{"formula": "Sc6SnGeSe4", "sg": "No. 12", "xc": "SevenNet-l3i5 (machine-learned potential)", "frequency of the lowest Γ-point optical mode (negative values denote imaginary frequencies) [1/cm]": 62.42}
{"formula": "Co2AgCu3", "sg": "P4/mmm", "xc": "r2SCAN", "remark": "doubtful: the cell is unstable against strain in DFT", "elastic stiffness c11 [GPa]": 296.6, "elastic stiffness c12 [GPa]": 61.57, "elastic stiffness c13 [GPa]": 121.3, "elastic stiffness c33 [GPa]": 193.1, "elastic stiffness c44 [GPa]": 74.91}
{"formula": "zinc dioxide", "sg": "No. 205", "case": "+3% [110] uniaxial strain", "xc": "r2SCAN", "median optical excitation energy [eV]": 9.950, "E_strained − E_unstrained [meV per atom]": 4.702, "stress along the uniaxial loading direction (positive for tension) [GPa]": 5.209}
{"formula": "Cr4Al11", "sg": "No. 2", "case": "+1.2% [100] uniaxial strain", "xc": "MACE-MPA-0 (machine-learned potential)", "E_strained − E_unstrained [meV per atom]": 1.169, "stress along the uniaxial loading direction (positive for tension) [GPa]": 2.110}
{"formula": "As2SSe2", "sg": "No. 166", "case": "+2.4% [11-20] uniaxial strain", "xc": "HSE06+D3", "volume [Å³/atom]": 22.1}
{"formula": "Ca2SeF2", "sg": "No. 164", "xc": "SevenNet-l3i5 (machine-learned potential)", "volume [Å³/atom]": 19.1}
{"formula": "Al3BAs4", "sg": "No. 8", "case": "at the lattice parameters of Ga3BAs4", "xc": "AM05", "computed direct gap E_g,dir [eV]": 0.859}
{"formula": "Zr3TiSe8", "sg": "No. 44", "xc": "r2SCAN", "heat of formation [eV per atom]": -1.36}
{"formula": "PtNb2S4Se2", "sg": "C2/m", "xc": "r2SCAN+D3(BJ)", "lattice constant a [Å]": 12.17, "lattice constant b [Å]": 3.308, "unit-cell edge length c [Å]": 9.936, "density ρ [g/cm^3]": 6.110, "⟨d_NN⟩ [Å]": 2.424, "lattice angle β of the conventional cell [deg]": 115.0}
{"formula": "In2B2PSb3", "sg": "No. 115", "xc": "PBEsol", "heat of formation [eV per atom]": 0.29}
{"formula": "LaCoAl6", "sg": "No. 123", "xc": "r2SCAN+rVV10", "volume [Å³/atom]": 18.4}
{"formula": "CClN", "sg": "No. 129", "xc": "DSH", "computed band gap [eV]": 10.27}
{"formula": "Sb2AsS2", "sg": "C2/m", "case": "+0.75% biaxial strain in the (001) plane", "xc": "HSEsol", "computed direct gap E_g,dir [eV]": 0.758}
{"formula": "L12-ordered Au3Cu", "case": "(110) plane strained biaxially by -1%", "xc": "EAM (force field)", "E_strained − E_unstrained [meV per atom]": 1.828, "average of the two in-plane principal stresses (tension taken as positive) [GPa]": -1.867}
{"formula": "AlSr2NbO6", "sg": "No. 123", "xc": "AM05", "remark": "doubtful: it includes the strain energy of another functional's geometry", "heat of formation [eV per atom]": -3.07}
{"formula": "In2Al6As7P", "sg": "No. 156", "xc": "PBEsol", "heat of formation [eV per atom]": -0.36}
{"formula": "C5N4", "sg": "No. 161", "xc": "r2SCAN+D3(BJ)", "lattice constant a [Å]": 8.709, "unit-cell edge length c [Å]": 11.35, "density ρ [g/cm^3]": 1.551, "⟨d_NN⟩ [Å]": 1.189, "observed": "a = 9.062, c = 11.625 Å"}
{"formula": "Mn5Ni", "sg": "No. 38", "case": "+2% [010] uniaxial strain", "xc": "r2SCAN", "longest Mn bond length in the first coordination shell [Å]": 2.498, "average transverse strain [%]": -0.655}
{"formula": "Ag3TlGa2S6", "sg": "No. 82", "case": "at the lattice parameters of Ag3TlGa2Se6", "xc": "HSEsol", "computed direct gap E_g,dir [eV]": 1.191}
{"formula": "Ba2ZnSeO6", "sg": "No. 225", "case": "+2.4% [001] uniaxial strain", "xc": "HSE06", "volume [Å³/atom]": 12.7}
{"formula": "Rb3TaSeTe3", "sg": "No. 8", "case": "ordered Cm structure with 47% unlike-atom pairs", "xc": "HSE06", "volume [Å³/atom]": 42.9}
{"formula": "Pb2CuInO3S", "sg": "No. 129", "xc": "MACE-MPA-0 (machine-learned potential)", "remark": "doubtful: it relaxed to a cell whose proportions differ from the given one's by over 8%", "volume [Å³/atom]": 17.6}
{"formula": "HfCu4Cd", "sg": "F-43m", "xc": "MACE-MPA-0 (machine-learned potential)", "volume [Å³/atom]": 14.5}
{"formula": "Cr4AuGeC2", "sg": "No. 187", "xc": "SevenNet-0 (machine-learned potential)", "arithmetic mean of the Voigt and Reuss shear moduli [GPa]": 65.63, "Hill-averaged Young's modulus [GPa]": 178.2, "elastic stiffness c11 [GPa]": 298.9, "elastic stiffness c12 [GPa]": 188.0, "elastic stiffness c13 [GPa]": 145.3, "elastic stiffness c33 [GPa]": 322.4}
{"formula": "CeYAu4In2", "sg": "No. 123", "xc": "PBEsol", "heat of formation [eV per atom]": -0.67}
{"formula": "CoNi2Zn", "sg": "No. 123", "xc": "PET-OMat-S (machine-learned potential)", "frequency of the lowest Γ-point optical mode (negative values denote imaginary frequencies) [1/cm]": 139.6}
{"formula": "Ga5N4Sb", "sg": "R3m", "case": "+1% biaxial strain in the (0001) plane, other dimensions held", "xc": "r2SCAN+rVV10", "near-Fermi-level density of states (DOS, window half-width ≈ 0.2 eV) [states/eV per atom]": 0.123, "E_strained − E_unstrained [meV per atom]": 2.833, "average of the two in-plane principal stresses (tension taken as positive) [GPa]": 3.274}
{"formula": "rock-salt zinc monosulfide", "xc": "LDA", "volume [Å³/atom]": 15.2, "observed": "ZnS (8-layer polytype, P63mc): volume 19.71 Å³/atom (diffraction)"}
{"formula": "C6H14N4O4Se2", "sg": "No. 2", "xc": "HSE06+D3(BJ)", "remark": "doubtful", "harmonic average of the effective mass of holes over crystal directions [m_0]": 1.933}
{"formula": "Ga2Al4P5As", "sg": "No. 8", "xc": "GFN1-xTB (tight binding)", "arithmetic mean of the Voigt and Reuss shear moduli [GPa]": 36.59, "Hill-averaged Young's modulus [GPa]": 92.69, "Poisson's ratio ν_H in the Hill approximation": 0.267, "empirical-model Hv [GPa]": 5.526, "longitudinal sound speed in the polycrystalline material [km s⁻¹]": 6.161, "polycrystalline transverse sound velocity [km s⁻¹]": 3.476}
{"formula": "ZnB2SiO6", "sg": "No. 148", "case": "at the lattice parameters of NiB2SiO6", "xc": "AM05+SOC", "computed band gap [eV]": 5.51}
{"formula": "Y2Ni3SnGe4", "sg": "No. 115", "case": "at the lattice parameters of Y2Ni3AlGe4", "xc": "BEEF-vdW", "near-Fermi-level density of states (DOS, window half-width ≈ 0.2 eV) [states/eV per atom]": 0.322}